DFT results

At the r2SCAN level, WTaCsO₆ in #74 shows a volume of 16 Å³/atom.
At the r2SCAN+rVV10 level, AlBSe3 in Cc shows a volume of 20 Å³/atom.
According to a test of r2SCAN's magnetic order (no splitting calculated), NaCuMoO₅H in #62 has a mean altermagnetic splitting in HSE06 of 0.000 eV.
At the r2SCAN level, ZrLa₃Sb₂As₃ in #193 shows a magnetic moment of 0.0 μB/atom.
At the r2SCAN level, AlCuNi₃La in #10 shows a volume of 15 Å³/atom.
At the r2SCAN+U level, Na₂GeVO₅ in #129 (remark: the magnetic order is undecided) shows a magnetic moment of 0.0 μB/atom.
At the a Pourbaix diagram (r2SCAN+U, with tabulated energies of ions and oxides) level, Mn5O8(OH)2 in Cm (pH: 13) shows a driving force to decompose in water at pH 13 and 1.23 V of 0.02 eV per atom, a share of its atoms other than O and H that dissolve or leave as gas at pH 13 and 1.23 V of 0.0 % and a volume of the solids with oxygen that it turns into at pH 13 and 1.23 V, over its own of 0.9.
According to HSE06, FeSbS in P21/c has a calculated band gap of 1.3 eV.
At the DD-r2SCANH with spin-orbit coupling level, silver pyrosilicate in #13 shows an excess of the least direct gap over the band gap by DD-r2SCANH of 0.31 eV.
According to PBEsol, Sr2AuH6 in I4/mmm has a volume of 12 Å³/atom.
At the r2SCAN level, Ag3P2O7 in Cmm2 shows a density of 4.42 g/cm³ and a cohesive energy of 4.39 eV/atom.
At the r2SCAN level, AuLaO₃ in #57 shows a formation energy of -2.1 eV/atom.